First-principles data

* Ba1 Ce1 K1 O6 Ta1 (F4̄3m): r²SCANh cell volume per atom 15.1 Å3/atom
* Ca1 Mg7 O8 (Fm3̄m): r²SCAN magnetization M 0.00 Bohr magnetons per atom
* Sr3BiN (Pm-3m), neutral Sr vacancy, Sr-rich: r²SCAN formation energy E_f 2.65 eV
* Mo1 O13 Ti4 Zr1 (C2/m): HSE06 theoretical E_gap 3.01 eV
* Ba3 Hg1 Ir4 K8 O16 (C2): r²SCANh cell volume per atom 18.3 Å3/atom
* double perovskite tricalcium tungstate: HSE06 (on a learned potential's structures, which DFT didn't relax again where its forces were small, with any size correction from that potential's own relaxations, and in HSE06's lattice) E_m(V_O) along the lowest-barrier path (HSE06) 1.06 eV
* Ni3 Pd3 Ti2 (P6₃/mmc), neutral V_Ni: r²SCAN vacancy-induced change in total magnetic moment 0.00 μB
* Al23 S23 Te13 V1 (P1): r²SCAN theoretical E_gap 1.15 eV
* (010)-oriented Ca1 Sn1 Te2 surface (Cmcm): r²SCAN+rVV10 γ_surf 0.19 J/m2
* Cs1 La3 Pd2 Te3 (P3̄m1): r²SCAN+rVV10 bulk modulus K 46 GPa
* Cu2 O2 Zn1 (P3₁21): HSE06 theoretical E_gap 1.77 eV
* C1 Ga1 N1 Si1 (Pmc2₁): r²SCAN magnetization M 0.00 Bohr magnetons per atom
* silicon carbide (SiC) (P3̄m1): r²SCAN+rVV10 cell volume per atom 10.4 Å3/atom [lab value: SiC (R3m): volume = 10.33 Å³/atom (diffraction)]
* ThRh3Au2 (P-3m1): r²SCAN calculated density 14.84 g/cm³, decomposition energy ΔE_d (compound minus competing phases) 64 meV per atom, atomization energy per atom 5.33 eV atom⁻¹, density of states at the Fermi level 0.59 per eV per atom
* Cr1 O4 Pb2 (P4₂/mbc): r²SCAN formation energy per atom -1.62 eV atom⁻¹
* Sb1 Y3 (P4₂/n): r²SCAN cell volume per atom 30.0 Å3/atom